Calculated properties

- tetragonal YTOS (space group I4/mmm), at 12 GPa: HSEsol calculated smallest direct gap 1.759 eV [expt.: Y2Ti2O5S2 (I4/mmm) at ambient pressure: band gap 1.9 eV]
- tetragonal SnCdO2 (space group P4mm), fixed ZnSnO2 cell: PBE+D3(BJ) calculated smallest direct gap 0.966 eV
- hexagonal ordered Hg0.5Mg0.5Te (space group P63mc): GGA-PBE lowest optical phonon at the zone centre (negative if imaginary) 17.87 cm⁻¹
- orthorhombic silicon (space group Cmcm): SCC-DFTB (tight binding) (remark: doubtful: the k-mesh, or the interpolation on it, may be too coarse) density of states within about 0.4 eV of the Fermi level 0.462 states/eV per atom
- monoclinic ordered PbSi0.25Ge0.75 (space group Pm): PET-OMat-S (machine-learned potential) formation energy 0.30 eV per atom
- hexagonal CuCa2S3 (space group P-6): PET-OMat-S (machine-learned potential) volume 27.5 Å³ per atom
- orthorhombic Ru2SrBaO6 (space group Imm2), ε_biax = +2.4% in the (001) plane, all other strains zero: GGA-PBE density of states within about 0.2 eV of the Fermi level 0.385 states/eV per atom, spin polarisation near the Fermi level -50.01 %, largest spin moment on one atom 1.369 μB, energy relative to the unstrained cell 15.24 meV/atom, mean in-plane stress, positive in tension 7.827 GPa
- orthorhombic ordered Ta0.4Nb0.6P (space group Amm2): GGA-PBE density 8.268 g/cm³, mean distance to the nearest neighbour 2.542 Å, lattice constant a 3.336 Å, lattice constant b 16.64 Å, lattice constant c 5.758 Å, mean distance from the P site to its 6 nearest neighbours 2.543 Å
- sphene (calcium titanium silicate) (space group C2/c), +3% equibiaxial strain in (100): rigid-ion Morse (force field) energy relative to the unstrained cell 19.55 meV/atom, mean in-plane stress, positive in tension 8.376 GPa
- B2 NiAl (space group Pm-3m), at 1.5 GPa: MEAM (force field) volume 11.8 Å³ per atom [expt.: NiAl (Pm-3m) at ambient pressure: volume 11.96 Å³/atom (diffraction)]
- rutile TiO2 (space group P42/mnm): r²SCAN calculated smallest direct gap 2.220 eV [expt.: smallest direct gap 3.2 eV (rutile)]
- trigonal LuYLa2O6 (space group P3m1), at 1.5 GPa: GGA-PBE change in volume -1.177 %
- Ag3Bi2SbSe6 (space group P-3m1): GGA-PBE formation energy -0.24 eV per atom
- MgCdZn2S4 (space group P3m1), +1.5% uniaxial strain along [0001]: GGA-PBEsol (remark: without LO-TO splitting) highest zone-center phonon frequency 374 cm⁻¹
- orthorhombic Re4Y2SiGeC2 (space group Amm2), at 12 GPa: r²SCAN longest distance from C to its first shell of neighbours 1.921 Å, change in volume -4.866 %
- In4BSb5 (space group Cm): PET-OMat-S (machine-learned potential) formation energy 0.09 eV per atom